Relaxed structures from a DFT study of Be on Mo's site in MoS2 (R3m)

They can include metastable forms and reference structures, such as a clean host or a free molecule. Learned potentials proposed many of the starting structures, and made any amorphous part.

A periodic cell (BeMo31S64, charge -2), relaxed in r2SCAN+rVV10:
96
Lattice="-12.7017 0 0 -6.3508 -11 0 -6.3508 -3.6667 12.3898" pbc="T T T"
Mo -14.312 -8.273 0.022
Mo -4.78 -8.219 0.01
Mo -12.698 -5.493 0.011
Mo -9.505 -5.504 0.006
Mo -6.346 -5.496 -0.001
Mo -3.174 -5.496 0.002
Mo -7.899 -2.773 0.023
Mo -6.336 -0.012 0.011
Mo -11.046 -2.781 0.067
Mo -9.491 -0.083 0.084
S -1.438 -0.83 1.376
S -9.529 -9.175 1.534
S -6.368 -9.177 1.466
S -3.147 -3.646 1.537
S -4.725 -0.915 1.548
S -15.92 -9.186 1.579
S -12.705 -9.173 1.562
S -14.295 -6.422 1.558
S -11.111 -6.42 1.556
S -7.933 -6.419 1.559
S -4.76 -6.404 1.553
S -12.709 -3.653 1.561
S -9.463 -3.72 1.59
S -6.311 -3.679 1.565
S -7.86 -0.953 1.593
S -10.962 -1.023 1.67
S -19.041 -11.002 4.633
S -15.863 -11.004 4.634
S -12.689 -11.003 4.637
S -9.51 -11.005 4.635
S -14.281 -8.252 4.638
S -11.101 -8.253 4.638
S -7.925 -8.253 4.637
S -17.457 -8.25 4.635
S -15.87 -5.5 4.636
S -12.692 -5.5 4.638
S -9.516 -5.503 4.639
S -6.342 -5.502 4.641
S -11.101 -2.755 4.636
S -7.928 -2.753 4.64
S -4.752 -2.752 4.64
S -14.28 -2.748 4.634
Mo -20.628 -10.086 6.192
Mo -17.453 -10.085 6.187
Mo -14.278 -10.085 6.193
Mo -11.101 -10.087 6.19
Mo -19.043 -7.335 6.194
Mo -15.869 -7.333 6.191
Mo -12.692 -7.335 6.191
Mo -9.514 -7.336 6.193
Mo -17.456 -4.585 6.195
Mo -14.282 -4.584 6.191
Mo -11.104 -4.587 6.194
Mo -7.931 -4.587 6.196
Mo -15.867 -1.835 6.194
Mo -12.691 -1.836 6.189
Mo -9.517 -1.835 6.191
Mo -6.34 -1.834 6.194
S -19.038 -11.004 7.745
S -15.866 -11.001 7.747
S -12.689 -11.001 7.748
S -9.515 -11.004 7.75
S -17.453 -8.253 7.747
S -14.28 -8.251 7.747
S -11.104 -8.254 7.747
S -12.695 -5.503 7.747
S -14.278 -2.752 7.747
S -11.104 -2.753 7.748
S -7.927 -8.254 7.751
S -15.869 -5.5 7.752
S -9.517 -5.505 7.751
S -6.341 -5.502 7.754
S -7.929 -2.751 7.752
S -4.754 -2.753 7.752
S -19.079 -12.842 10.85
S -15.906 -12.815 10.815
S -12.722 -12.789 10.816
S -17.468 -10.075 10.845
S -14.292 -10.054 10.819
S -11.108 -10.078 10.843
S -12.686 -7.337 10.835
S -9.515 -7.34 10.835
S -11.132 -4.587 10.823
S -7.969 -4.585 10.768
S -22.272 -12.892 10.891
S -20.642 -10.102 10.856
S -19.013 -7.315 10.857
S -15.851 -7.335 10.859
S -14.282 -4.603 10.869
S -17.491 -4.582 11.029
Be -13.248 -14.361 12.148
Mo -9.556 -3.655 12.347
Mo -17.478 -11.915 12.388
Mo -14.321 -11.87 12.368
Mo -20.624 -6.432 12.361
Mo -11.1 -6.415 12.384

A periodic cell (BeMo15S32, atomic moments summing to 1.7 μB), relaxed in r2SCAN+rVV10 with forces of up to 0.26 eV/Å left:
48
Lattice="6.3508 -3.6667 -6.1949 0 7.3333 -6.1949 6.3508 3.6667 6.1949" pbc="T T T"
S 3.223 3.647 -7.761
S 1.675 6.361 -7.818
S 6.345 -1.776 -7.717
S 7.943 0.939 -7.715
S 4.776 0.957 -7.735
S 6.366 3.68 -7.747
Mo 4.757 -0.847 -6.157
Mo 3.186 1.847 -6.182
Mo 6.362 1.868 -6.173
Mo 1.643 4.546 -6.214
Mo 4.787 4.592 -6.19
Mo 7.958 4.602 -6.204
Mo 7.897 -0.851 -6.112
Mo 3.221 7.268 -6.148
S 11.268 6.511 -4.832
S 9.563 3.711 -4.652
S 1.604 6.423 -4.737
S 6.347 -1.714 -4.619
S 4.764 0.977 -4.605
S 7.962 1 -4.604
S 3.197 3.674 -4.624
S 6.38 3.702 -4.632
S 4.816 6.407 -4.615
S 7.984 6.431 -4.648
S 7.926 -0.9 -1.57
S 3.167 7.32 -1.574
S 6.369 7.322 -1.567
S 4.79 -0.913 -1.55
S 3.12 1.817 -1.479
S 6.338 1.85 -1.535
S 9.541 1.868 -1.544
S 4.763 4.568 -1.54
S 7.947 4.585 -1.543
Mo 6.367 0.013 0.008
Mo 9.52 0.013 -0.04
Mo 4.749 2.746 0.032
Mo 7.943 2.756 0.015
Mo 3.194 5.52 0.008
Mo 6.357 5.499 0.003
Mo 4.766 8.248 -0.05
S 6.356 7.365 1.528
S 3.14 1.815 1.584
S 6.356 1.837 1.572
S 9.548 1.826 1.551
S 4.772 4.593 1.571
S 7.94 4.592 1.568
S 4.678 2.707 4.485
Be 6.323 3.571 5.268

A periodic cell (BeMo31S64, atomic moments summing to 1.7 μB), relaxed in r2SCAN+rVV10 with forces of up to 0.18 eV/Å left:
96
Lattice="-12.7017 0 0 -6.3508 -11 0 -6.3508 -3.6667 12.3898" pbc="T T T"
Mo -12.692 -10.993 0.007
Mo -14.308 -8.258 0.03
Mo -11.113 -8.25 0.012
Mo -7.936 -8.198 0.041
Mo -15.87 -5.492 0.01
Mo -12.704 -5.497 0.007
Mo -9.527 -5.496 0.01
Mo -6.35 -5.478 0.018
Mo -11.069 -2.77 0.009
Mo -7.922 -2.754 0.009
Mo -9.501 -0.042 0.046
Mo -4.792 -8.204 0.074
S -1.456 -0.835 1.346
S -12.705 -3.636 1.54
S -3.16 -3.641 1.545
S -11.099 -0.931 1.502
S -4.739 -0.913 1.546
S -15.904 -9.187 1.594
S -12.699 -9.167 1.57
S -9.513 -9.184 1.556
S -6.359 -9.107 1.56
S -14.288 -6.409 1.569
S -11.118 -6.413 1.564
S -7.945 -6.375 1.581
S -4.752 -6.362 1.582
S -9.505 -3.676 1.569
S -6.334 -3.65 1.569
S -7.898 -0.928 1.57
S -19.049 -10.996 4.619
S -15.876 -11.001 4.615
S -12.696 -10.998 4.614
S -9.516 -10.999 4.617
S -17.466 -8.243 4.615
S -14.287 -8.245 4.614
S -11.109 -8.247 4.614
S -7.929 -8.246 4.617
S -15.874 -5.492 4.615
S -12.699 -5.492 4.614
S -9.523 -5.495 4.615
S -6.347 -5.496 4.622
S -14.286 -2.737 4.618
S -11.109 -2.739 4.618
S -7.936 -2.746 4.621
S -4.756 -2.743 4.62
Mo -17.461 -10.078 6.169
Mo -14.286 -10.079 6.165
Mo -11.109 -10.08 6.167
Mo -7.934 -10.078 6.173
Mo -15.874 -7.327 6.166
Mo -12.699 -7.329 6.166
Mo -9.524 -7.33 6.166
Mo -6.348 -7.328 6.173
Mo -14.286 -4.576 6.168
Mo -11.113 -4.578 6.167
Mo -7.937 -4.58 6.172
Mo -4.759 -4.578 6.172
Mo -12.698 -1.827 6.175
Mo -9.523 -1.829 6.174
Mo -6.346 -1.829 6.171
Mo -3.171 -1.828 6.175
S -19.046 -10.993 7.729
S -15.871 -10.993 7.725
S -12.697 -10.993 7.721
S -9.524 -10.994 7.729
S -17.458 -8.244 7.725
S -14.285 -8.246 7.72
S -11.111 -8.247 7.722
S -7.937 -8.244 7.728
S -15.869 -5.497 7.721
S -12.699 -5.497 7.722
S -9.531 -5.501 7.716
S -6.347 -5.495 7.728
S -14.286 -2.747 7.731
S -11.11 -2.748 7.729
S -7.933 -2.746 7.727
S -4.76 -2.746 7.729
S -8.064 -4.653 10.662
S -12.711 -12.782 10.844
S -17.467 -10.085 10.846
S -9.544 -7.355 10.825
S -19.038 -7.333 10.84
S -15.85 -7.347 10.839
S -12.698 -7.333 10.834
S -17.396 -4.629 10.785
S -11.139 -4.583 10.826
S -22.272 -12.848 10.909
S -19.066 -12.824 10.853
S -15.861 -12.817 10.855
S -20.646 -10.098 10.853
S -14.285 -10.064 10.853
S -11.117 -10.08 10.866
S -14.277 -4.584 10.853
Be -6.425 -3.752 11.381
Mo -11.112 -6.413 12.385
Mo -7.959 -6.426 12.351
Mo -9.546 -3.675 12.36

A periodic cell (BeMo15S32, atomic moments summing to 1.7 μB), relaxed in r2SCAN+rVV10 with forces of up to 0.16 eV/Å left:
48
Lattice="6.3508 -3.6667 -6.1949 0 7.3333 -6.1949 6.3508 3.6667 6.1949" pbc="T T T"
S 6.338 -1.65 -7.844
S 4.728 1.022 -7.759
S 7.93 1.003 -7.757
S 3.135 3.726 -7.678
S 6.313 3.719 -7.725
S 9.498 3.685 -7.735
S 4.714 6.44 -7.684
S 1.44 6.525 -7.512
Mo 7.908 -0.841 -6.235
Mo 3.154 1.863 -6.161
Mo 6.332 1.88 -6.187
Mo 9.509 1.865 -6.179
Mo 7.914 4.611 -6.176
Mo 11.065 4.584 -6.175
Be 12.482 7.223 -6.237
Mo 1.592 4.6 -6.072
Mo 4.75 4.611 -6.134
Mo 3.195 7.337 -6.067
S 6.34 -1.904 -4.811
S 11.122 6.446 -4.685
S 4.76 0.927 -4.641
S 7.911 0.95 -4.637
S 3.194 3.653 -4.564
S 6.349 3.692 -4.606
S 9.491 3.685 -4.614
S 4.802 6.434 -4.561
S 7.928 6.441 -4.618
S 1.694 6.381 -4.475
S 9.501 1.857 -1.571
S 7.875 -0.899 -1.548
S 11.066 -0.9 -1.539
S 3.149 1.814 -1.504
S 6.32 1.858 -1.526
S 4.757 4.604 -1.522
S 7.914 4.618 -1.524
S 6.36 7.38 -1.488
Mo 11.113 2.819 -0.068
Mo 6.332 0.032 0.035
Mo 9.46 0.004 -0.017
Mo 4.734 2.771 0.036
Mo 7.928 2.772 0.012
Mo 6.333 5.528 0.045
S 9.555 1.849 1.521
S 3.118 1.888 1.592
S 6.343 1.867 1.584
S 4.736 4.606 1.59
S 7.923 4.594 1.589
S 6.308 7.359 1.613

A periodic cell (BeMo15S32, atomic moments summing to 1.7 μB), relaxed in r2SCAN+rVV10 with forces of up to 0.24 eV/Å left:
48
Lattice="6.3508 -3.6667 -6.1949 0 7.3333 -6.1949 6.3508 3.6667 6.1949" pbc="T T T"
Be 6.352 3.697 -12.323
S 4.765 0.957 -7.762
S 6.343 3.678 -7.757
S 6.365 -1.805 -7.719
S 11.105 6.402 -7.735
S 1.528 6.452 -7.669
Mo 4.8 -0.866 -6.215
Mo 7.946 -0.865 -6.2
Mo 3.175 1.837 -6.199
Mo 6.357 1.851 -6.201
Mo 1.611 4.569 -6.18
Mo 4.765 4.586 -6.195
Mo 7.937 4.581 -6.205
Mo 11.08 4.553 -6.209
Mo 3.21 7.321 -6.175
Mo 9.494 7.28 -6.231
S 6.363 -1.82 -4.688
S 11.129 6.411 -4.698
S 4.766 0.941 -4.644
S 7.943 0.948 -4.635
S 3.189 3.657 -4.631
S 6.354 3.679 -4.643
S 9.516 3.659 -4.639
S 1.597 6.414 -4.636
S 4.784 6.414 -4.63
S 7.938 6.409 -4.645
S 4.758 -0.916 -1.555
S 7.911 -0.929 -1.577
S 6.355 1.833 -1.561
S 9.565 1.821 -1.563
S 1.592 4.614 -1.568
S 4.769 4.578 -1.557
S 7.942 4.579 -1.561
S 3.161 7.318 -1.573
S 9.526 7.34 -1.555
S 3.165 1.822 -1.542
S 6.361 7.344 -1.55
Mo 6.356 0.005 -0.006
Mo 4.767 2.745 0
Mo 7.961 2.738 -0.013
Mo 3.179 5.501 -0.005
Mo 6.358 5.496 -0.003
S 6.368 1.834 1.549
S 9.57 1.809 1.516
S 6.348 7.34 1.548
S 3.169 1.836 1.555
S 4.771 4.58 1.554
S 7.944 4.569 1.551

A periodic cell (BeMo15S32, charge -1, atomic moments summing to 0.9 μB), relaxed in r2SCAN+rVV10 with forces of up to 0.12 eV/Å left:
48
Lattice="6.3508 -3.6667 -6.1949 0 7.3333 -6.1949 6.3508 3.6667 6.1949" pbc="T T T"
S 6.356 -1.659 -7.792
S 4.764 0.999 -7.776
S 7.946 0.997 -7.775
S 6.353 3.708 -7.762
S 1.516 6.437 -7.65
Mo 4.806 -0.828 -6.232
Mo 7.906 -0.829 -6.229
Mo 3.179 1.854 -6.205
Mo 6.354 1.887 -6.21
Mo 9.53 1.855 -6.205
Mo 4.759 4.596 -6.2
Mo 7.949 4.597 -6.202
Mo 3.192 7.306 -6.195
Mo 9.517 7.304 -6.207
S 6.354 -1.725 -4.701
S 4.77 0.972 -4.652
S 7.939 0.974 -4.651
S 3.19 3.657 -4.626
S 6.355 3.702 -4.646
S 9.519 3.66 -4.628
S 1.602 6.379 -4.619
S 4.769 6.42 -4.641
S 7.944 6.421 -4.644
S 11.112 6.384 -4.629
S 4.761 -0.913 -1.56
S 7.943 -0.914 -1.564
S 3.135 1.816 -1.555
S 6.353 1.831 -1.563
S 9.574 1.819 -1.561
S 4.761 4.571 -1.561
S 7.947 4.572 -1.563
S 3.191 7.345 -1.565
S 6.355 7.303 -1.554
S 9.516 7.346 -1.564
S 4.833 10.098 -1.468
Mo 6.354 0.005 -0.009
Mo 4.747 2.738 -0.014
Mo 7.963 2.738 -0.016
Mo 6.354 5.473 -0.001
Mo 4.77 8.19 0.018
Mo 7.938 8.19 0.022
Be 6.361 10.297 0.177
S 3.128 1.831 1.523
S 6.356 1.838 1.537
S 9.583 1.828 1.515
S 4.756 4.561 1.547
S 7.954 4.56 1.546
S 6.353 7.278 1.575

A periodic cell (BeMo31S64, charge +1, atomic moments summing to 0.8 μB), relaxed in r2SCAN+rVV10 with forces of up to 0.19 eV/Å left:
96
Lattice="-12.7017 0 0 -6.3508 -11 0 -6.3508 -3.6667 12.3898" pbc="T T T"
Mo -14.302 -2.763 0.032
Mo -11.103 -2.772 0.015
Be -19.079 -11.022 1.259
S -15.921 -9.182 1.491
S -12.711 -9.163 1.539
S -9.504 -9.165 1.516
S -14.298 -6.437 1.54
S -11.119 -6.432 1.543
S -7.947 -6.387 1.532
S -4.761 -6.389 1.535
S -7.923 -0.918 1.54
S -4.785 -0.916 1.55
S -6.354 -9.033 1.623
S -12.695 -3.686 1.561
S -9.508 -3.685 1.553
S -6.351 -3.661 1.557
S -3.194 -3.686 1.562
S -11.006 -0.981 1.666
S -1.715 -0.99 1.719
S -19.052 -10.989 4.675
S -15.871 -10.985 4.672
S -12.701 -10.986 4.67
S -9.532 -10.984 4.672
S -17.46 -8.236 4.67
S -14.29 -8.239 4.674
S -11.112 -8.238 4.674
S -7.943 -8.235 4.67
S -15.876 -5.49 4.67
S -12.701 -5.489 4.674
S -9.526 -5.49 4.671
S -6.351 -5.49 4.665
S -14.289 -2.746 4.672
S -11.113 -2.745 4.671
S -7.939 -2.738 4.665
S -4.762 -2.738 4.665
Mo -22.228 -12.822 6.221
Mo -19.053 -12.826 6.222
Mo -15.877 -12.822 6.221
Mo -12.702 -12.822 6.221
Mo -17.462 -10.07 6.223
Mo -14.289 -10.073 6.229
Mo -11.116 -10.072 6.229
Mo -7.942 -10.07 6.222
Mo -19.053 -7.322 6.221
Mo -15.878 -7.321 6.228
Mo -12.702 -7.322 6.227
Mo -9.526 -7.32 6.229
Mo -17.466 -4.572 6.22
Mo -14.291 -4.574 6.228
Mo -11.112 -4.573 6.228
Mo -7.938 -4.572 6.22
S -19.052 -10.99 7.771
S -15.878 -10.991 7.777
S -12.701 -10.996 7.781
S -9.525 -10.991 7.777
S -17.466 -8.239 7.777
S -14.29 -8.239 7.779
S -11.112 -8.238 7.779
S -7.936 -8.24 7.777
S -15.882 -5.486 7.781
S -12.7 -5.489 7.778
S -9.518 -5.484 7.782
S -6.351 -5.489 7.773
S -14.289 -2.74 7.777
S -11.113 -2.739 7.776
S -7.937 -2.741 7.772
S -4.763 -2.74 7.772
S -22.266 -12.846 10.808
S -19.055 -12.834 10.811
S -15.846 -12.842 10.825
S -12.699 -12.767 10.849
S -20.642 -10.085 10.821
S -17.473 -10.088 10.823
S -14.298 -10.043 10.819
S -11.107 -10.028 10.811
S -15.882 -7.326 10.833
S -12.697 -7.317 10.82
S -9.512 -7.314 10.839
S -14.27 -4.596 10.82
S -11.108 -4.585 10.832
S -19.053 -7.314 10.852
S -17.506 -4.55 10.935
S -7.836 -4.513 10.999
Mo -11.14 -11.852 12.336
Mo -15.867 -3.718 12.348
Mo -19.052 -14.655 12.375
Mo -20.654 -11.928 12.363
Mo -17.465 -11.927 12.369
Mo -14.284 -11.864 12.356
Mo -19.059 -9.17 12.383
Mo -15.888 -9.162 12.377
Mo -9.519 -9.16 12.376
Mo -12.702 -9.14 12.374
Mo -14.282 -6.418 12.382
Mo -11.118 -6.414 12.388
Mo -9.532 -3.704 12.381

A periodic cell (BeMo31S64, charge +1, atomic moments summing to 0.8 μB), relaxed in r2SCAN+rVV10 with forces of up to 0.12 eV/Å left:
96
Lattice="-12.7017 0 0 -6.3508 -11 0 -6.3508 -3.6667 12.3898" pbc="T T T"
Mo -12.701 -5.506 -0.001
Mo -7.942 -2.745 0.018
Mo -11.113 -2.769 0.103
Mo -9.516 -0.029 0.07
Be -18.85 -11.123 0.902
S -9.464 -9.192 1.45
S -12.685 -9.162 1.535
S -15.905 -9.146 1.541
S -6.332 -9.131 1.504
S -11.108 -6.452 1.538
S -14.295 -6.432 1.542
S -7.932 -6.425 1.51
S -4.768 -6.395 1.53
S -3.192 -3.674 1.547
S -4.749 -0.913 1.521
S -12.728 -3.699 1.585
S -9.494 -3.713 1.589
S -6.342 -3.668 1.555
S -7.89 -0.92 1.582
S -1.594 -0.94 1.552
S -10.934 -1.021 1.818
S -15.873 -5.49 4.647
S -6.351 -5.492 4.647
S -4.759 -2.737 4.648
S -19.052 -10.987 4.656
S -15.866 -10.98 4.661
S -12.696 -10.985 4.655
S -9.525 -10.986 4.655
S -17.462 -8.238 4.651
S -14.286 -8.238 4.654
S -11.108 -8.239 4.657
S -7.939 -8.239 4.654
S -12.698 -5.488 4.654
S -9.524 -5.491 4.656
S -14.289 -2.738 4.651
S -11.113 -2.75 4.661
S -7.935 -2.738 4.65
Mo -19.053 -12.823 6.205
Mo -15.874 -12.822 6.204
Mo -12.697 -12.821 6.205
Mo -9.525 -12.822 6.205
Mo -17.462 -10.07 6.206
Mo -14.284 -10.069 6.212
Mo -11.111 -10.071 6.212
Mo -7.939 -10.071 6.209
Mo -15.877 -7.321 6.205
Mo -12.7 -7.319 6.207
Mo -9.523 -7.32 6.212
Mo -6.35 -7.323 6.205
Mo -14.29 -4.571 6.204
Mo -11.112 -4.574 6.212
Mo -7.935 -4.573 6.204
Mo -4.762 -4.574 6.198
S -19.049 -10.989 7.757
S -15.874 -10.988 7.759
S -12.698 -10.993 7.761
S -9.523 -10.993 7.763
S -17.462 -8.237 7.758
S -14.289 -8.234 7.76
S -11.112 -8.236 7.761
S -7.933 -8.238 7.763
S -15.88 -5.486 7.756
S -12.702 -5.486 7.759
S -9.52 -5.485 7.764
S -6.346 -5.488 7.758
S -14.288 -2.741 7.758
S -11.112 -2.739 7.759
S -7.934 -2.74 7.755
S -4.761 -2.743 7.755
S -22.26 -12.87 10.84
S -19.066 -12.838 10.81
S -15.856 -12.838 10.771
S -12.695 -12.698 10.756
S -20.636 -10.089 10.826
S -17.471 -10.078 10.818
S -14.307 -10.006 10.795
S -11.103 -10.024 10.798
S -12.723 -7.308 10.821
S -9.529 -7.334 10.816
S -11.164 -4.599 10.804
S -7.967 -4.584 10.835
S -19.034 -7.307 10.866
S -15.919 -7.287 10.875
S -14.342 -4.582 10.86
S -17.727 -4.432 11.204
Mo -17.455 -11.931 12.347
Mo -14.257 -11.864 12.285
Mo -11.121 -11.844 12.325
Mo -9.536 -3.723 12.297
Mo -19.064 -14.658 12.378
Mo -20.647 -11.928 12.375
Mo -15.889 -9.162 12.381
Mo -9.522 -9.162 12.371
Mo -12.703 -9.14 12.363
Mo -11.125 -6.418 12.371
Mo -7.959 -6.448 12.386

A periodic cell (BeMo15S32, charge +1, atomic moments summing to 0.8 μB), relaxed in r2SCAN+rVV10 with forces of up to 0.21 eV/Å left:
48
Lattice="6.3508 -3.6667 -6.1949 0 7.3333 -6.1949 6.3508 3.6667 6.1949" pbc="T T T"
Be 6.498 3.55 -11.434
S 3.15 3.724 -7.754
S 6.352 3.707 -7.798
S 1.391 6.555 -7.454
Mo 6.367 1.87 -6.261
Mo 4.779 4.6 -6.216
Mo 7.95 4.595 -6.244
Mo 3.214 7.299 -6.184
Mo 1.606 4.569 -6.135
S 6.37 -1.77 -4.732
S 4.782 0.926 -4.724
S 7.959 0.943 -4.717
S 6.377 3.678 -4.68
S 9.525 3.659 -4.679
S 7.958 6.432 -4.7
S 3.226 3.63 -4.645
S 4.826 6.425 -4.65
S 11.071 6.382 -4.623
S 1.779 6.325 -4.434
S 9.564 1.833 -1.657
S 0.02 1.993 -1.67
S 4.746 -0.911 -1.583
S 7.916 -0.921 -1.622
S 3.159 1.807 -1.6
S 6.358 1.834 -1.629
S 4.79 4.586 -1.612
S 7.95 4.6 -1.619
S 1.618 4.652 -1.625
S 11.115 4.678 -1.638
S 3.209 7.359 -1.595
S 6.38 7.367 -1.56
S 11.145 -0.883 -1.528
Mo 6.358 0.022 -0.052
Mo 9.526 -0.045 -0.112
Mo 4.776 2.743 -0.064
Mo 7.967 2.745 -0.088
Mo 1.586 2.815 -0.111
Mo 11.159 2.817 -0.143
Mo 3.207 5.516 -0.059
Mo 9.532 5.515 -0.051
Mo 6.373 5.498 -0.041
Mo 4.774 8.232 -0.016
S 9.595 1.827 1.42
S 3.163 1.856 1.487
S 6.385 1.852 1.493
S 4.781 4.567 1.502
S 7.963 4.555 1.499
S 6.348 7.296 1.552

A periodic cell (BeMo31S64, charge +1, atomic moments summing to 0.8 μB), relaxed in r2SCAN+rVV10 with forces of up to 0.14 eV/Å left:
96
Lattice="-12.7017 0 0 -6.3508 -11 0 -6.3508 -3.6667 12.3898" pbc="T T T"
Mo -11.107 -2.772 0.006
Mo -1.602 -2.77 0.008
Be -19.062 -11.001 1.383
S -15.912 -9.181 1.493
S -12.707 -9.167 1.524
S -9.502 -9.175 1.497
S -14.296 -6.437 1.523
S -11.118 -6.436 1.526
S -7.949 -6.386 1.519
S -4.76 -6.384 1.527
S -12.701 -3.693 1.546
S -9.508 -3.692 1.538
S -6.351 -3.663 1.539
S -3.197 -3.689 1.54
S -7.916 -0.923 1.527
S -4.785 -0.92 1.525
S -6.354 -9.007 1.637
S -10.985 -0.997 1.682
S -1.719 -0.995 1.69
S -19.049 -10.987 4.662
S -15.865 -10.985 4.662
S -12.696 -10.988 4.661
S -9.528 -10.987 4.663
S -17.453 -8.236 4.659
S -14.284 -8.241 4.663
S -11.109 -8.242 4.662
S -7.94 -8.237 4.659
S -15.868 -5.492 4.659
S -12.698 -5.491 4.66
S -9.522 -5.491 4.656
S -6.346 -5.491 4.651
S -14.286 -2.745 4.66
S -11.107 -2.743 4.659
S -7.933 -2.737 4.655
S -4.757 -2.737 4.655
Mo -22.223 -12.825 6.211
Mo -19.048 -12.825 6.209
Mo -15.873 -12.821 6.21
Mo -12.698 -12.823 6.212
Mo -17.458 -10.069 6.212
Mo -14.284 -10.073 6.22
Mo -11.111 -10.074 6.22
Mo -7.938 -10.07 6.212
Mo -19.048 -7.322 6.208
Mo -15.872 -7.322 6.217
Mo -12.696 -7.323 6.216
Mo -9.522 -7.32 6.217
Mo -17.461 -4.573 6.208
Mo -14.284 -4.574 6.216
Mo -11.107 -4.574 6.215
Mo -7.934 -4.572 6.207
S -19.048 -10.989 7.76
S -15.873 -10.991 7.768
S -12.696 -10.996 7.772
S -9.521 -10.991 7.769
S -17.463 -8.239 7.765
S -14.284 -8.239 7.77
S -11.107 -8.237 7.769
S -7.932 -8.237 7.765
S -15.878 -5.486 7.768
S -12.692 -5.488 7.766
S -9.515 -5.484 7.769
S -6.346 -5.489 7.76
S -14.283 -2.74 7.766
S -11.109 -2.74 7.763
S -7.933 -2.743 7.762
S -4.76 -2.745 7.762
S -22.269 -12.849 10.807
S -19.057 -12.835 10.795
S -15.847 -12.844 10.808
S -20.643 -10.09 10.804
S -17.473 -10.091 10.805
S -14.296 -10.049 10.804
S -11.111 -10.044 10.799
S -19.053 -7.317 10.835
S -15.889 -7.325 10.82
S -12.702 -7.324 10.802
S -9.515 -7.323 10.818
S -14.282 -4.597 10.807
S -11.119 -4.592 10.807
S -12.701 -12.779 10.86
S -17.529 -4.542 10.95
S -7.864 -4.534 10.955
Mo -14.278 -11.867 12.346
Mo -11.135 -11.857 12.341
Mo -15.87 -3.718 12.347
Mo -20.654 -11.932 12.352
Mo -17.463 -11.93 12.353
Mo -19.059 -9.174 12.366
Mo -15.889 -9.167 12.36
Mo -9.523 -9.166 12.359
Mo -12.703 -9.144 12.36
Mo -14.283 -6.421 12.366
Mo -11.121 -6.419 12.365
Mo -12.704 -3.656 12.356
Mo -9.534 -3.714 12.352

A periodic cell (BeMo31S64, charge -4), relaxed in r2SCAN+rVV10 with forces of up to 0.27 eV/Å left:
96
Lattice="-12.7017 0 0 -6.3508 -11 0 -6.3508 -3.6667 12.3898" pbc="T T T"
Mo -14.291 -8.247 0.005
Mo -12.701 -5.497 0.011
Mo -9.505 -5.474 0.002
Mo -3.199 -5.482 0
Mo -7.942 -2.744 0.023
Mo -6.358 -0.026 0.003
Mo -15.826 -11.004 0.079
Mo -11.087 -2.781 0.089
Be -12.528 -0.248 0.522
S -6.338 -9.266 1.392
S -12.69 -9.17 1.543
S -9.486 -9.174 1.5
S -11.1 -6.423 1.545
S -7.924 -6.431 1.537
S -4.778 -6.41 1.548
S -1.563 -0.913 1.508
S -15.899 -9.132 1.551
S -14.298 -6.412 1.553
S -12.731 -3.674 1.571
S -9.491 -3.697 1.603
S -6.347 -3.669 1.557
S -3.195 -3.667 1.562
S -7.896 -0.926 1.602
S -4.759 -0.918 1.551
S -11.006 -0.974 1.741
S -19.047 -11 4.627
S -15.866 -10.998 4.637
S -12.694 -10.995 4.634
S -9.519 -10.999 4.632
S -17.462 -8.249 4.63
S -14.283 -8.249 4.632
S -11.107 -8.249 4.632
S -7.931 -8.25 4.631
S -15.874 -5.497 4.631
S -12.695 -5.499 4.635
S -9.52 -5.501 4.635
S -6.349 -5.497 4.634
S -11.107 -2.755 4.638
S -14.284 -2.748 4.631
S -7.933 -2.747 4.638
S -4.76 -2.745 4.635
Mo -12.698 -12.829 6.195
Mo -20.633 -10.083 6.189
Mo -17.46 -10.083 6.187
Mo -14.282 -10.08 6.193
Mo -11.108 -10.081 6.192
Mo -15.873 -7.329 6.188
Mo -12.696 -7.333 6.19
Mo -9.52 -7.332 6.192
Mo -6.346 -7.33 6.19
Mo -14.287 -4.582 6.189
Mo -11.108 -4.585 6.195
Mo -7.936 -4.58 6.195
Mo -4.761 -4.579 6.189
Mo -15.873 -1.833 6.19
Mo -12.696 -1.832 6.188
Mo -9.521 -1.833 6.192
S -19.046 -11 7.746
S -9.52 -11.001 7.748
S -17.459 -8.248 7.745
S -14.286 -8.245 7.748
S -11.11 -8.247 7.748
S -7.931 -8.248 7.748
S -15.879 -5.495 7.749
S -12.7 -5.499 7.749
S -14.285 -2.75 7.747
S -15.871 -10.998 7.75
S -12.695 -10.998 7.754
S -9.517 -5.499 7.756
S -6.347 -5.495 7.755
S -11.109 -2.75 7.751
S -7.932 -2.748 7.759
S -4.762 -2.748 7.755
S -19.057 -12.841 10.842
S -15.869 -12.845 10.814
S -12.692 -12.727 10.751
S -20.643 -10.075 10.846
S -17.459 -10.07 10.842
S -14.295 -10.031 10.801
S -11.11 -10.042 10.808
S -12.72 -7.313 10.838
S -9.542 -7.336 10.826
S -11.143 -4.593 10.813
S -22.228 -12.866 10.862
S -19.028 -7.306 10.877
S -15.899 -7.287 10.856
S -14.326 -4.583 10.852
S -7.958 -4.596 10.852
S -17.7 -4.434 11.169
Mo -14.291 -11.87 12.318
Mo -11.098 -11.858 12.343
Mo -17.453 -11.92 12.377
Mo -12.704 -9.149 12.374
Mo -7.974 -6.456 12.382
Mo -11.126 -6.416 12.384
Mo -9.573 -3.682 12.353
